Calculated properties

Task: estimate the hybrid DFT (HSE06) result for cubic Ni3AgN (space group Pm-3m, no. 221) (biaxial ε∥ = -1.5%, (001) plane).
Answer: volume 11.1 Å³ per atom

Q: What does SG4 give for Ag7Cu (space group Fm-3m)?
A: The ΔEf is 0.04 eV/atom.

Q: What does hybrid DFT (HSE06) give for orthorhombic Sc2AgGa3 (space group Pmm2, no. 25) (under an applied pressure of 8 GPa)?
A: The volume is 16.8 Å³ per atom.

Task: estimate the PET-OMat-S (machine-learned potential) result for rhombohedral TaSiCSn (space group R3m, no. 160).
Answer: ΔEf 0.66 eV/atom

Task: estimate the r²SCAN+SOC result for monoclinic Y4Hf3ZrSb4 (space group C2/m, no. 12) (remark: doubtful: it includes the strain energy of another functional's geometry).
Answer: ΔEf -0.87 eV/atom

Task: estimate the TM result for KInF2Cl2 (space group P4/mmm).
Answer: calculated band gap Eg 3.50 eV

Task: estimate the hybrid DFT (HSE06) result for cubic Hf3VN (space group Pm-3m, no. 221).
Answer: calculated band gap Eg 0.00 eV

Q: What does PET-MAD-S 1.6 (machine-learned potential) give for tetragonal RaTe3 (space group P-42_1m, no. 113) (remark: doubtful: it relaxed to a cell whose proportions differ from the given one's by over 8%)?
A: The shear modulus (VRH average) is 14.80 GPa, the E_Hill is 37.24 GPa, the second-order elastic constant C11 is 44.99 GPa, the second-order elastic constant C12 is 19.81 GPa, the second-order elastic constant C13 is 16.48 GPa and the second-order elastic constant C33 is 36.91 GPa.

Q: What does BEEF-vdW give for hexagonal NaBrF2 (space group P6_3/mmc, no. 194) (-1.5% uniaxial strain parallel to [0001])?
A: The volume is 19.4 Å³ per atom.

Task: estimate the OFR2 result for Sr2Ca2AsS2Cl (space group Imm2) (remark: doubtful).
Answer: electron effective mass 0.43 m0

Q: What does PET-OMAD-S (machine-learned potential) give for rhombohedral ZnGa4P4S (space group R3m, no. 160)?
A: The volume is 20.0 Å³ per atom.

Q: What does PET-OMat-S (machine-learned potential) give for orthorhombic TiIr2 (space group Cmmm, no. 65)?
A: The shear modulus (VRH average) is 125.3 GPa, the E_Hill is 323.1 GPa, the Poisson's ratio (Voigt–Reuss–Hill average) is 0.289, the aggregate compressional wave velocity VP is 5.105 km s⁻¹, the transverse acoustic velocity vT in polycrystalline form is 2.781 km s⁻¹ and the Debye characteristic temperature from elastic data is 376.4 K.

Task: estimate the optB88-vdW result for tetragonal YAgCu (space group I4mm, no. 107).
Answer: DOS within ~0.2 eV of EF 0.434 states/eV per atom and mean magnitude of the group velocity on the Fermi surface 5.614 10⁵ m/s

Q: What does DD-RSH-CAM give for rhombohedral MgHgO2 (space group R-3m, no. 166) (+1.2% uniaxial strain parallel to [0001])?
A: The calculated Eg (direct) is 4.523 eV.

As measured, TaPd2 (Immm) has a volume of 15.36 Å³/atom (diffraction).
Q: What does rVV10 give for orthorhombic TaPd2 (space group Immm, no. 71)?
A: The volume is 16.3 Å³ per atom.

Q: What does DFT (r2SCAN) give for cubic ScPdAuZn (space group F-43m, no. 216)?
A: The DOS within ~0.2 eV of EF is 0.446 states/eV per atom, the mean magnitude of the group velocity on the Fermi surface is 7.358 10⁵ m/s, the intraband plasma frequency ωp (isotropic average) is 6.374 eV and the directionally averaged resistivity–mean free path product is 9.399 10⁻¹⁶ Ω m².

Task: estimate the r²SCAN+D3(BJ) result for monoclinic SrGa2O4 (strontium gallate) (space group C2, no. 5).
Answer: orientationally averaged effective hole mass (harmonic average) 1.313 m0

Task: estimate the DFT (r2SCAN) result for Zr3Mn2Pd (space group P4/mmm).
Answer: volume 16.9 Å³ per atom

Task: estimate the DFT (r2SCAN) result for tetragonal MgScZr2C (space group P4/mmm, no. 123).
Answer: (ρλ)_c 23.35 10⁻¹⁶ Ω m²

Q: What does LAK give for TaAu4 (space group I4/m)?
A: The calculated band gap Eg is 0.00 eV.

Task: estimate the hybrid DFT (HSE06) result for trigonal SrOsIrSe6 (space group P312, no. 149).
Answer: calculated band gap Eg 0.00 eV

Q: What does BEEF-vdW give for monoclinic Ge2STeSe2 (space group Cm, no. 8) (remark: doubtful: it relaxed to a cell whose proportions differ from the given one's by over 8%)?
A: The orientationally averaged effective hole mass (harmonic average) is 2.904 m0.

Experimentally, unstrained CdP2 (phase not stated) has a band gap of 2.02 eV.
Q: What does PBEsol+D3 give for orthorhombic cadmium diphosphide (-1% uniaxial strain parallel to [010])?
A: The calculated band gap Eg is 1.38 eV.

Task: estimate the hybrid DFT (HSE06) result for rhombohedral BeZn4S3Te2 (space group R3m, no. 160).
Answer: calculated band gap Eg 1.43 eV